First-principles data

- Zn35SnTe36 in P3m1: HSE06 computed bandgap 1.32 eV
- CsNaSn2O3 in R32: HSE06 with spin-orbit coupling computed bandgap 2.32 eV
- CsK3 in P6_3/mmc: r²SCAN computed bandgap 0.00 eV
- Be3GePN5 in C2: TASK computed bandgap 4.52 eV
- Ag6GeO4(SO4) in I4_1/amd: r²SCAN computed bandgap 0.00 eV
- lithium tetrasilicate in P2_1/c: r²SCAN computed bandgap 6.09 eV
- CoIr3Ga4 in Im-3m: r²SCAN computed bandgap 0.00 eV
- Cu2WO4 in C2/c: r²SCAN computed bandgap 1.30 eV [expt.: Cu2WO4 (P1): band gap = 1.97 eV (powder, diffuse reflectance)]
- W2Te3Se in Pm: r²SCAN+rVV10 computed bandgap 0.00 eV
- Ca3Sn2As2Se2 in P-3m1: r²SCAN computed bandgap 0.43 eV
- Ru2ZrPb in Fm-3m: HSE06 computed bandgap 0.16 eV
- LiSrAlN2 in P21/c: DD-RSH-CAM with spin-orbit coupling computed bandgap 4.14 eV
- Sr3SnSeS3 in R3m: QSGW computed bandgap 2.57 eV
- Hg6SiAs2S2F6 in P3m1: G0W0 with spin-orbit coupling computed bandgap 3.09 eV
- Li3InV2O8 in P4_332: GW (G0W0@r²SCAN) computed bandgap 5.22 eV
- PaVO5 in Pnma: DD-r²SCANH with spin-orbit coupling computed bandgap 5.33 eV